According to hybrid DFT (HSE06), Ga$_{2}$CuLiSe$_{4}$ [I$\bar{4}$2m] (+1% axial strain in the [100] direction) has a lattice constant c of 11.69 Å, a density of 4.834 g/cm³, a mean distance to the nearest neighbour of 2.443 Å, a shortest distance from Li to its first shell of neighbours of 2.485 Å, a longest distance from Li to its first shell of neighbours of 2.485 Å and a mean transverse strain of -0.371 %.
At the DFT (r2SCAN) level, Na$_{2}$FrAsS$_{4}$ [I$\bar{4}$2m] (biaxially strained by +1.5% in the (100) plane) shows a lattice constant c of 9.048 Å, a density of 3.295 g/cm³, a mean distance to the nearest neighbour of 2.517 Å, a shortest distance from Na to its first shell of neighbours of 2.838 Å, a longest distance from Na to its first shell of neighbours of 2.894 Å and a strain normal to the (100) plane of -1.126 %.
According to DFT (r2SCAN), CuAg3Zn4 [P4/mmm] (remark: doubtful) has a lattice constant c of 13.27 Å.
According to DFT (r2SCAN), hexagonal GaInO$_{3}$ (-0.75% axial strain in the [11$\bar{2}$0] direction) has a lattice constant c of 12.07 Å, a density of 6.729 g/cm³, a mean distance to the nearest neighbour of 1.985 Å, a shortest distance from In to its first shell of neighbours of 2.183 Å, a longest distance from In to its first shell of neighbours of 2.192 Å and a mean transverse strain of 0.258 %. Experiment gives unstrained GaInO3 (P63/mmc) a = 3.31, c = 12.039 Å (diffraction).
At the DFT (r2SCAN) level, PdAuAgIn [I-4m2] (-2.4% biaxial strain in the (100) plane) shows a lattice constant c of 7.608 Å, a density of 12.71 g/cm³, a mean distance to the nearest neighbour of 2.796 Å, a shortest distance from Au to its first shell of neighbours of 2.805 Å, a longest distance from Au to its first shell of neighbours of 3.008 Å and a strain normal to the (100) plane of 3.691 %.
At the hybrid DFT (HSE06) level, ilmenite-type calcium stannate (-2% axial strain in the [11$\bar{2}$0] direction) shows a lattice constant c of 15.40 Å, a density of 5.177 g/cm³, a mean distance to the nearest neighbour of 2.089 Å, a shortest distance from Ca to its first shell of neighbours of 2.276 Å, a longest distance from Ca to its first shell of neighbours of 2.490 Å and a mean transverse strain of 0.704 %. Experiment gives unstrained CaSnO3 (R-3) a = 5.487, c = 15.287 Å (diffraction). Experiment gives unstrained CaSnO3 (perovskite type, Pnma) a density of 5.572 g/cm³ (X-ray cell volume).
According to DFT (r2SCAN), HgNaRbF$_{6}$ [P312] (remark: doubtful: two programs disagree under PBEsol) has a lattice constant c of 5.913 Å.
At the DFT (r2SCAN) level, Al$_{2}$MgGeN$_{4}$ [I$\bar{4}$2m] (biaxially strained by +3% in the (100) plane) shows a lattice constant c of 8.982 Å, a density of 3.797 g/cm³, a mean distance to the nearest neighbour of 1.916 Å, a shortest distance from N to its first shell of neighbours of 1.887 Å, a longest distance from N to its first shell of neighbours of 2.072 Å and a strain normal to the (100) plane of -3.322 %.
At the DFT (r2SCAN) level, Zn$_{2}$Pd$_{2}$La$_{4}$BC [I4/mmm] (-1.2% axial strain in the [100] direction) shows a lattice constant c of 8.069 Å, a density of 6.580 g/cm³, a mean distance to the nearest neighbour of 2.488 Å, a shortest distance from B to its first shell of neighbours of 1.942 Å, a longest distance from B to its first shell of neighbours of 1.942 Å and a mean transverse strain of 0.438 %.
At the DFT (r2SCAN) level, Ag$_{4}$SrSb$_{2}$ [R$\bar{3}$m] (+1% axial strain in the [11$\bar{2}$0] direction) shows a lattice constant c of 25.31 Å, a density of 7.662 g/cm³, a mean distance to the nearest neighbour of 2.900 Å, a shortest distance from Sr to its first shell of neighbours of 3.382 Å, a longest distance from Sr to its first shell of neighbours of 3.802 Å and a mean transverse strain of -0.400 %. In the lab, unstrained Ag4SrSb2 (trigonal CaCu4P2-type, R-3m) shows a = 4.74, c = 25.029 Å (hexagonal setting, X-ray diffraction).
At the DFT (r2SCAN) level, BiLu$_{2}$AsO$_{8}$ [C2] (biaxially strained by +1.2% in the (001) plane) (remark: doubtful: the cells may differ in a second way, such as a distortion that only some of them made, so their differences needn't come from the stated change) shows a lattice constant c of 5.186 Å, a density of 8.664 g/cm³, a mean distance to the nearest neighbour of 1.925 Å, a shortest distance from As to its first shell of neighbours of 1.705 Å, a longest distance from As to its first shell of neighbours of 1.722 Å and a strain normal to the (001) plane of -1.444 %.
According to DFT (r2SCAN), AlAg$_{5}$ [P4/mmm] (+1.5% axial strain in the [100] direction) has a lattice constant c of 11.79 Å, a density of 9.244 g/cm³, a mean distance to the nearest neighbour of 2.827 Å, a shortest distance from Ag to its first shell of neighbours of 2.764 Å, a longest distance from Ag to its first shell of neighbours of 2.957 Å and a mean transverse strain of -0.615 %.